Benchmark for C7H5NO4 (P-1)

Volume: calculated: r2SCAN+rVV10 9.5 Å³/atom | experiment: 9.92 Å³/atom (20 K, diffraction); 10.42 Å³/atom (298 K, diffraction)